{"formula": "1T-NbSe2", "sg": "P-3m1", "case": "+0.75% uniaxial strain along [1-100]", "xc": "optPBE-vdW", "lowest optical phonon at the zone centre (negative if imaginary) [cm⁻¹]": 142.4}
{"formula": "2H-SnS2", "xc": "PET-OMAD-S+D3(BJ) (machine-learned potential)", "lowest optical phonon at the zone centre (negative if imaginary) [cm⁻¹]": 211.3, "mean lattice thermal conductivity at 300 K [W/(m K)]": 9.905, "lattice thermal conductivity across the c axis at 300 K [W/(m K)]": 13.51, "lattice thermal conductivity along the c axis at 300 K [W/(m K)]": 2.687, "mean lattice thermal conductivity at 300 K with a single isotope of each element [W/(m K)]": 10.19, "measured": "SnS2 (P-3m1): thermal conductivity = 3.45 W/(m K) (nanostructure, 16 nm, in the basal plane, 295 K, microfabricated thermoelectric measurement platform)"}
{"formula": "InCuScY", "sg": "F-43m", "xc": "SevenNet-l3i5 (machine-learned potential)", "lowest optical phonon at the zone centre (negative if imaginary) [cm⁻¹]": -58.17}
{"formula": "CuScSi", "sg": "P6_3/mmc", "case": "+1.6% biaxial strain in the (0001) plane", "xc": "PET-MAD-S 1.6 (machine-learned potential)", "lowest optical phonon at the zone centre (negative if imaginary) [cm⁻¹]": -129.6}